{"formula": "WMoS2Se2", "case": "two-dimensional (2D) nanosheet", "xc": "revPBE", "remark": "doubtful", "ionization potential [eV]": 5.73}
{"formula": "NbTaO5", "sg": "P2_1/m", "case": "neutral O monovacancy (site 3 of 4), simulation box of 28 atoms", "xc": "HSE06@PBE", "theoretical widest gap near the Fermi level [eV]": 2.481, "theoretical gap between filled and empty levels [eV]": 1.072}
{"formula": "Ba3P4", "sg": "Cc", "case": "La on the Ba site (site 2 of 2), on 1 of 12 sublattice sites", "xc": "r2SCAN", "substitution energy [eV]": 0.02}
{"formula": "Cr2CuSe4", "sg": "I4_1/amd", "case": "Co on the Cr site, on 1 of 8 sublattice sites", "xc": "r2SCAN", "remark": "doubtful: it includes the strain energy of another functional's geometry", "substitution energy [eV]": 1.47}
{"formula": "SnSi2Ge2", "sg": "Cm", "xc": "r2SCAN", "mean electron effective mass [electron masses]": 0.26}
{"formula": "AlGa3Sb2As2", "sg": "P-4m2", "xc": "PBE+D3", "theoretical widest gap near the Fermi level [eV]": 0.366, "theoretical gap between filled and empty levels [eV]": 0.366}
{"formula": "sodium bisulfide", "sg": "P2_1/m", "xc": "PBEsol", "theoretical widest gap near the Fermi level [eV]": 3.143, "theoretical gap between filled and empty levels [eV]": 3.143}
{"formula": "AgAu", "sg": "R-3m", "xc": "PBE", "formation energy [eV per atom]": -0.05, "measured": "Ag0.5Au0.5 (alloy, Fm-3m): formation enthalpy -0.95 kcal/mol (solid solution)"}
{"formula": "Pd2KO3", "sg": "R-3m", "xc": "r2SCAN", "lattice constant a [Å]": 6.127, "lattice constant c [Å]": 18.38, "measured": "a = 6.073, c = 18.777 Å (powder X-ray diffraction)"}
{"formula": "delta′-niobium mononitride", "sg": "P6_3/mmc", "case": "S on the N site, on 1 of 18 sublattice sites", "xc": "PW91", "remark": "doubtful: it includes the strain energy of another functional's geometry", "substitution energy [eV]": 2.92}
{"formula": "Cu4OS", "sg": "P-43m", "case": "(110) facet, 9.6-Å-thick slab", "xc": "PBEsol", "mean distance to the nearest neighbour [Å]": 1.961, "distance between the film's outermost nuclei [Å]": 6.396}
{"formula": "Hg2MgTe3", "sg": "I-4m2", "case": "(100) facet, 9.2-Å-thick slab", "xc": "HSE06@PBE", "ionization potential [eV]": 5.60}
{"formula": "Pt4AlTlP3I3", "sg": "P3m1", "xc": "PW91", "remark": "doubtful: it includes the strain energy of another functional's geometry", "energy of mixing from Pt4Tl2P3I3 and Pt4Al2P3I3 in the P3m1 structure [meV/atom]": 34.16}
{"formula": "MgTiO3", "sg": "C2/m", "case": "(100) surface, 6.3 Å film", "xc": "PBE", "ionization potential [eV]": 7.57}
{"formula": "Na3Bi", "sg": "Fm-3m", "xc": "PBEsol", "lattice constant a [Å]": 7.594, "density [g/cm³]": 4.216, "mean distance to the nearest neighbour [Å]": 3.288, "shortest distance between two atoms [Å]": 3.288, "measured": "Na3Bi (hexagonal, P63/mmc): density 3.7 g/cm³ (calculated density)"}
{"formula": "ordered In0.5Al0.5Sb", "sg": "R3m", "case": "Ge on the Sb site (next to 3 Al and 1 In), on 1 of 14 sublattice sites", "xc": "PET-MAD-S 1.6 (machine-learned potential)", "substitution energy [eV]": 0.76}
{"formula": "CdZn5O6", "sg": "P3m1", "case": "neutral Li interstitial, 36-atom cell, from the pure elements", "xc": "PW91", "remark": "doubtful: it includes the strain energy of another functional's geometry", "formation energy [eV]": -0.49}
{"formula": "rock-salt rubidium hydride", "case": "(110) facet, 8.4-Å-thick slab", "xc": "PBE+D4", "ionization potential [eV]": 3.11}
{"formula": "Mg2GeSiN4", "sg": "P2_1", "case": "neutral Mg monovacancy (site 2 of 2), simulation box of 32 atoms", "xc": "PBE", "net spin moment of the cell [μB]": 2.001, "largest spin moment on one atom [μB]": 0.269}
{"formula": "wurtzite CdSe", "sg": "P63mc", "xc": "HSE06@PBE", "theoretical band gap [eV]": 1.46, "measured": "band gap 1.7 eV (bulk)"}
{"formula": "Ge2PBr", "case": "sheet", "xc": "PBEsol", "lattice constant a [Å]": 3.724, "lattice constant b [Å]": 4.430, "height between the outermost atoms [Å]": 8.464}
{"formula": "LiCl", "sg": "P63mc", "case": "Te substituting for Cl, 1 in 24", "xc": "PBE", "theoretical widest gap near the Fermi level [eV]": 3.766, "theoretical gap between filled and empty levels [eV]": 0.000, "measured": "undoped LiCl (rock-salt, Fm-3m): band gap 9.5 eV (approximate)"}
{"formula": "ordered Hf0.75Ti0.25Se2", "case": "neutral Ti-on-Hf antisite defect in a sheet, simulation box of 36 atoms", "xc": "PBE", "ionization potential [eV]": 5.43}
{"formula": "C49 titanium disilicide", "case": "(100) facet, 3.5-Å-thick slab", "xc": "PBE", "mean distance to the nearest neighbour [Å]": 2.438, "distance between the film's outermost nuclei [Å]": 2.874, "shortest distance between two atoms [Å]": 2.378}
{"formula": "Ag2CuAl2", "sg": "Immm", "case": "(001) surface, 20.4 Å film", "xc": "PBE", "surface energy [J/m²]": 1.20}
{"formula": "NiMnP", "sg": "P-62m", "xc": "r2SCAN", "remark": "doubtful: the average over energy may be far from the value at the Fermi level itself, and can even change the other way", "spin polarisation near the Fermi level [%]": -22.65}
{"formula": "L10 CoPt", "sg": "P4/mmm", "xc": "PBEsol", "net magnetic moment [μB per atom]": 1.10, "measured": "net moment 1.2 μB/atom"}
{"formula": "Nb3CrS6", "sg": "P6_322", "case": "neutral S monovacancy, 40-atom supercell, referenced to the pure elements", "xc": "PBEsol", "formation energy [eV]": 3.68}
{"formula": "cadmium chromium sulfide thiospinel", "case": "neutral Cr monovacancy, simulation box of 28 atoms", "xc": "PBE", "net spin moment of the cell [μB]": 18, "largest spin moment on one atom [μB]": 2.707}
{"formula": "tantalum(V) oxide", "sg": "Pmmn", "case": "(010) facet, 6.5-Å-thick slab", "xc": "LDA", "remark": "doubtful: it includes the strain energy of another functional's geometry", "surface energy [J/m²]": 1.06}
{"formula": "orthorhombic iron disulphide", "case": "(010) facet, 8.1-Å-thick slab", "xc": "PBE", "remark": "doubtful", "electron affinity [eV]": 4.80}
{"formula": "TcReO6", "sg": "P4/mmm", "case": "neutral Tc monovacancy, 32-atom supercell, referenced to the pure elements", "xc": "MACE-MPA-0 (machine-learned potential)", "formation energy [eV]": 9.34}